Computed values

YBa5O6 (space group C2/m)
functional: GGA-PBEsol
DOS near EF (about ±0.4 eV): 0.177 states/eV per atom

Sn4Ti (space group Cmmm)
functional: HSE06+D3(BJ)
DOS near EF (about ±0.4 eV): 0.352 states/eV per atom

Fe2Pd5 (space group C2/c), -2.4% uniaxial strain along [010]
functional: EV93
DOS near EF (about ±0.4 eV): 0.780 states/eV per atom
spin polarisation of the electronic states near the Fermi level: -60.58 %
highest spin magnetic moment among all atomic sites: 3.214 μB

Pt9MnSc2 (space group I4/mmm)
functional: GGA-PBEsol
remark: not the ground state
DOS near EF (about ±0.4 eV): 0.756 states/eV per atom
spin polarisation of the electronic states near the Fermi level: 22.77 %
highest spin magnetic moment among all atomic sites: 3.805 μB

HgCdSe2 (space group P4/mmm), at 1.5 GPa
functional: TM
DOS near EF (about ±0.4 eV): 0.384 states/eV per atom

Ir5Fe3 (space group P2/m)
functional: DFT-LDA
DOS near EF (about ±0.4 eV): 1.068 states/eV per atom
highest spin magnetic moment among all atomic sites: 2.047 μB

NiPd4 (space group R-3m), ↑↓↑↓ spin stacking of (0001) planes
functional: BEEF-vdW
DOS near EF (about ±0.4 eV): 1.599 states/eV per atom
highest spin magnetic moment among all atomic sites: 0.928 μB
ΔE relative to the ferromagnetic (FM) start: 7.89 meV per Ni atom

Mn2Fe3Pt3 (space group R3m)
functional: GGA-PBEsol
remark: doubtful: the run may have ended in a false, metastable or unconverged electronic or spin state
DOS near EF (about ±0.4 eV): 1.021 states/eV per atom
highest spin magnetic moment among all atomic sites: 3.279 μB

TaMnNiRh (space group I-4m2), +1.5% uniaxial strain along [001], other dimensions held
functional: HSE
remark: doubtful: it relaxed to a cell whose proportions differ from the given one's by over 8%
DOS near EF (about ±0.4 eV): 0.329 states/eV per atom
highest spin magnetic moment among all atomic sites: 4.276 μB
strain-induced change in total energy: 3.183 meV per atom
uniaxial stress (+ tensile, − compressive): 4.810 GPa

VAu4 (space group I4/m), spins parallel
functional: vdW-DF2
DOS near EF (about ±0.4 eV): 0.741 states/eV per atom
spin polarisation of the electronic states near the Fermi level: 59.91 %
highest spin magnetic moment among all atomic sites: 1.570 μB
observed: VAu4 (I4/m): ordered moment = 1 μB (for V, pulsed-field magnetization)

Co2RhIr5Zr8 (space group Cm)
functional: HSE
DOS near EF (about ±0.4 eV): 0.454 states/eV per atom

Co10VTa5 (space group Immm)
functional: GGA-PBEsol
DOS near EF (about ±0.4 eV): 0.969 states/eV per atom
spin polarisation of the electronic states near the Fermi level: 3.05 %
highest spin magnetic moment among all atomic sites: 0.300 μB

Re3TaS5Te3 (space group Pm)
functional: DFT-LDA
DOS near EF (about ±0.4 eV): 0.258 states/eV per atom

SnIn3Au2Ag10 (space group Pmmm)
functional: GGA-PBEsol
remark: doubtful
DOS near EF (about ±0.4 eV): 0.342 states/eV per atom

AuPd8Ge2 (space group C2/m)
functional: r²SCAN
DOS near EF (about ±0.4 eV): 0.428 states/eV per atom

ZrNH (space group P42/mmc)
functional: DFT-LDA
DOS near EF (about ±0.4 eV): 0.121 states/eV per atom

Au2MgSiS2TeSe (space group Cc)
functional: GGA-PBEsol
DOS near EF (about ±0.4 eV): 0.282 states/eV per atom

Ir2ScHf (space group Pm-3m)
functional: DFT-LDA
DOS near EF (about ±0.4 eV): 0.708 states/eV per atom

Ag9NTe3 (space group Pm-3m)
functional: GGA-PBEsol
DOS near EF (about ±0.4 eV): 0.264 states/eV per atom
arithmetic mean of the Voigt and Reuss shear moduli: 10.01 GPa
isotropic Young's modulus in the Voigt–Reuss–Hill (VRH) scheme: 28.82 GPa
elastic constant C11: 86.08 GPa
elastic constant C12: 76.80 GPa
elastic constant C44: 16.65 GPa

Ga2PdNiZr8 (space group P422)
functional: r²SCAN
DOS near EF (about ±0.4 eV): 1.105 states/eV per atom

Zr8SiC3 (space group R-3m), in the Ti8SiC3 lattice
functional: r²SCAN
DOS near EF (about ±0.4 eV): 0.508 states/eV per atom

MoW2NbS8 (space group P3m1)
functional: rVV10
DOS near EF (about ±0.4 eV): 0.208 states/eV per atom

Co5RuMoW (space group C2), [010] axis strained uniaxially by -1.6%
functional: GGA-PBEsol
DOS near EF (about ±0.4 eV): 0.901 states/eV per atom
strain-induced change in total energy: 4.133 meV per atom
uniaxial stress (+ tensile, − compressive): -7.155 GPa

Ag12NbZrSb2 (space group I4/mmm)
functional: r²SCAN
DOS near EF (about ±0.4 eV): 0.610 states/eV per atom
arithmetic mean of the Voigt and Reuss shear moduli: 16.67 GPa
isotropic Young's modulus in the Voigt–Reuss–Hill (VRH) scheme: 47.29 GPa
elastic constant C11: 102.2 GPa
elastic constant C12: 94.11 GPa
elastic constant C13: 88.43 GPa

Nb2V2TaSi10 (space group I4/mmm)
functional: MS2
DOS near EF (about ±0.4 eV): 0.363 states/eV per atom

Si8Ge3C3Sn2 (space group Pm), at 3 GPa
functional: DFT-LDA
DOS near EF (about ±0.4 eV): 0.122 states/eV per atom

Ti2MgO4 (space group Cmcm), biaxially strained by -1.5% in the (001) plane
functional: r²SCAN
DOS near EF (about ±0.4 eV): 0.408 states/eV per atom
strain-induced change in total energy: 6.151 meV per atom
half-trace of the in-plane stress tensor (compression negative): -6.562 GPa

In4AuIrCaSr (space group P1), biaxially strained by +2% in the (001) plane
functional: GGA-PBEsol
DOS near EF (about ±0.4 eV): 0.480 states/eV per atom
strain-induced change in total energy: 5.249 meV per atom
half-trace of the in-plane stress tensor (compression negative): 1.739 GPa

Sr4Cu6AlGa (space group Fmm2), on the lattice of Sr4Au6AlGa
functional: HSE
DOS near EF (about ±0.4 eV): 0.497 states/eV per atom

Zn6Ir3Ta2Hf (space group Cmm2)
functional: r²SCAN
DOS near EF (about ±0.4 eV): 0.445 states/eV per atom

PdV2 (space group Fmmm)
functional: GGA-PBEsol
DOS near EF (about ±0.4 eV): 1.029 states/eV per atom

Ga5AlN3As3 (space group P3m1), -1.2% biaxial strain in the (0001) plane
functional: r²SCAN
DOS near EF (about ±0.4 eV): 0.100 states/eV per atom
strain-induced change in total energy: 3.378 meV per atom
half-trace of the in-plane stress tensor (compression negative): -2.704 GPa